[r2SCAN meta-GGA] Al0.9Mg0.1O1.45/4H-SiC interface (remark: a learned potential made the glass): gate insulator density ρ_ins = 3.007 g/cm3, electronic contribution to the insulator's dielectric constant = 2.719
[HSE06+SOC] Ba5Nb2O11 in C2/c, monoclinic, CB electrons: thermopower at 900 K for a doping level of 1e+18 cm⁻³ = -708 uV/K, thermopower at 900 K for a doping level of 1e+19 cm⁻³ = -510 uV/K, thermopower at 900 K for a doping level of 1e+20 cm⁻³ = -313 uV/K, thermopower at 900 K for a doping level of 1e+21 cm⁻³ = -129 uV/K
[r2SCAN meta-GGA] Y-Sc-Ir compound YSc3Ir4 in P4/mmm, tetragonal, iridium-193 Mössbauer spectra: quadrupolar splitting for Ir = 1.30 mm/s, EFG V_zz (Ir) = 7.99 ×10²¹ V/m², η of the EFG at Ir = 0.60
[r2SCAN meta-GGA] W-Ru-Ir compound WRuIr2 in Cmcm, orthorhombic, iridium-193 Mössbauer spectra: quadrupolar splitting for Ir = -1.29 mm/s, EFG V_zz (Ir) = -8.25 ×10²¹ V/m², η of the EFG at Ir = 0.32
[r²SCAN+SOC] Mn-Ni-Al compound MnNi9Al2 in P4/mmm, tetragonal: magnetocrystalline anisotropy constant = -0.22 MJ/m³, magnetic anisotropy ΔE = -0.030 meV per magnetic atom
[r2SCAN meta-GGA] amorphous Sc0.9Hf0.1O1.55 on InP (remark: a learned potential made the glass; this method failed its lab check): gate insulator density ρ_ins = 4.372 g/cm3, electronic contribution to the insulator's dielectric constant = 4.214
[r2SCAN meta-GGA] Zr-Rh-Ir-Zn compound Zr3RhIr2Zn3 in P-62m, hexagonal, iridium-193 Mössbauer spectra: quadrupolar splitting for Ir = 4.01 mm/s, EFG V_zz (Ir) = 26.0 ×10²¹ V/m², η of the EFG at Ir = 0.00
[r2SCAN meta-GGA] FeRhPtZn in F-43m (remark: elastically unstable): C11 = 122 GPa
[r2SCAN meta-GGA] Sc-Hf-Au-Ga compound ScHfAu2Ga2 in P-6m2, hexagonal, gold-197 Mössbauer spectra: quadrupolar splitting for Au = 2.05 mm/s, EFG V_zz (Au) = 19.4 ×10²¹ V/m², η of the EFG at Au = 0.00
[r²SCAN+SOC] CoTi2Te4 (cobalt titanium telluride) in C2/m, monoclinic: orbital moment μ_L of Co for spins parallel to [−0.48 0 1] = 0.070 μ_B, orbital moment μ_L of Ti for spins parallel to [−0.48 0 1] = -0.031 μ_B
[r²SCAN with HSE06 band edges] Bi6SeO12 in R-3, interstitial Bi, in equilibrium with the phases into which the crystal would decompose (remark: further charges may be stable): defect formation energy at the valence band maximum (q = +3) = -0.88 eV, defect formation energy at the valence band maximum (q = +2) = 0.03 eV, defect formation energy at the valence band maximum (q = +1) = 1.06 eV
[r²SCAN+U] Y2Co(SO4)2(TeO3)2 in P-1, at 300 K: percentage contribution of four-phonon processes to the scattering of heat-carrying phonons = 8, percent of lattice heat conduction due to interband phonon tunneling = 14
[r²SCAN+SOC] CsMnP (cesium manganese phosphide) in P4/nmm, tetragonal: orbital moment per Mn atom (M ∥ c) = 0.007 μ_B, Mn orbital moment for magnetization along the a axis = 0.006 μ_B
[r²SCAN+rVV10] AuPSe in Pca2_1, orthorhombic: EFG V_zz (Au) = 24.1 ×10²¹ V/m², η of the EFG at Au = 0.18, Au NQCC (absolute value) = 319 MHz, highest nuclear quadrupole resonance frequency of gold = 160 MHz
[HSE06 hybrid DFT] α-GeTe in R3m, B on Ge's site: E(+/0) - E_VBM = 0.46 eV, E_CBM - E(+/0) = 0.26 eV, E(0/-) - E_VBM = 0.71 eV, E_CBM - E(0/-) = 0.01 eV
[HSE06 hybrid DFT] a-Ge12S14.8Sb14Se59.2 (remark: a learned potential made the glass): calculated band gap excluding tail states = 2.302 eV
[r²SCAN+U] Fe1.5Rh0.5O3 in R-3c, random alloy: net magnetic spin moment μ_spin = 0.00 μB/atom
[r2SCAN meta-GGA] Sr2NiAuP2 (strontium nickel gold phosphide) in P-6m2, hexagonal, gold-197 Mössbauer spectra: quadrupolar splitting for Au = 5.53 mm/s, EFG V_zz (Au) = 52.1 ×10²¹ V/m², η of the EFG at Au = 0.00
[r2SCAN meta-GGA] IrBiSb (iridium bismuth antimonide) in P2_1/c, monoclinic: EFG V_zz (Ir) = 16.4 ×10²¹ V/m², η of the EFG at Ir = 0.56, Ir NQCC (absolute value) = 323 MHz, highest nuclear quadrupole resonance frequency of iridium = 169 MHz
[r²SCAN+rVV10] TlAuS2 in P4/mbm, 197Au Mössbauer spectrum: quadrupolar splitting for Au = 2.56 mm/s, EFG V_zz (Au) = 23.6 ×10²¹ V/m², η of the EFG at Au = 0.39
[r2SCAN meta-GGA] Sr3Ir2In2 in Pbcm, 193Ir Mössbauer spectrum: quadrupolar splitting for Ir = 3.61 mm/s, EFG V_zz (Ir) = 20.4 ×10²¹ V/m², η of the EFG at Ir = 0.97
[r2SCAN meta-GGA] Sc-Mg-Ru-Ir compound Sc5Mg2RuIr2 in P4/mbm, tetragonal, iridium-193 Mössbauer spectra: quadrupolar splitting for Ir = 1.25 mm/s, EFG V_zz (Ir) = 7.35 ×10²¹ V/m², η of the EFG at Ir = 0.79
[r2SCAN meta-GGA] Sr-Au-In compound Sr2AuIn5 in Cmcm, orthorhombic, gold-197 Mössbauer spectra: quadrupolar splitting for Au = 3.07 mm/s, EFG V_zz (Au) = 28.9 ×10²¹ V/m², η of the EFG at Au = 0.13
[r2SCAN meta-GGA] La5IrIn2 in Pbam, 193Ir Mössbauer spectrum: quadrupolar splitting for Ir = 6.63 mm/s, EFG V_zz (Ir) = 42.6 ×10²¹ V/m², η of the EFG at Ir = 0.24
[r²SCAN+SOC] α-iron tetraphosphide, p-type carriers (remark: The undoped crystal's own electrons and holes change the coefficient by 10 μV/K or more up to 10¹⁸ per cm³ at 900 K, and the second set's often at heavier doping and lower temperature too. Those values hang on the gap, and on giving electrons and holes the same relaxation time. r2SCAN usually makes a gap too narrow): thermopower at 300 K for a doping level of 1e+21 cm⁻³ = 92 uV/K
[r²SCAN+U] BaV3O8 (barium vanadium oxide) in P2_1/m, monoclinic, at 300 kelvin: lattice component of thermal conductivity (κ_l) = 1.6 W/m·K, κ_lat without phonon-isotope scattering = 1.6 W/m·K, phonon thermal conductivity κ_ph in grains of size 100 nm = 1.5 W/m·K, lattice heat diffusivity = 0.69 mm²/s, heat-capacity-weighted anharmonic linewidth-to-frequency ratio in percent = 4.6
[r2SCAN meta-GGA] Ni-Rh-Ir compound NiRhIr2 in Pmm2, orthorhombic: ⟨μ_spin(Ni)⟩ including induced moments = 0.65 μ_B
[r2SCAN meta-GGA] La6Ir2C in P21/c: EFG V_zz (Ir) = 28.3 ×10²¹ V/m², η of the EFG at Ir = 0.14, Ir NQCC (absolute value) = 558 MHz, highest nuclear quadrupole resonance frequency of iridium = 280 MHz
[r2SCAN meta-GGA] CeP in Cmmm: maximum sphere-projected spin moment = 0.97 μ_B [observed: CeP (Fm-3m): ordered moment = 0.8 μB (for Ce)]
[r2SCAN meta-GGA] Ba-Pt-Ag-Sn compound Ba2PtAg3Sn4 in P-4m2, tetragonal: η of the EFG at Ba = 0.02, EFG V_zz (Pt) = 6.59 ×10²¹ V/m², η of the EFG at Pt = 0.00
[r²SCAN with hybrid band edges] Ca0.9Sc0.1O1.05/Si interface (remark: a learned potential made the glass; this method failed its lab check): conduction band discontinuity ΔE_c (positive if higher in Ca0.9Sc0.1O1.05) = 1.56 eV
[r2SCAN meta-GGA] Sc2(CN2)3 in R-3c, at 300 K: lattice part of the thermal conductivity along c = 9.6 W/m·K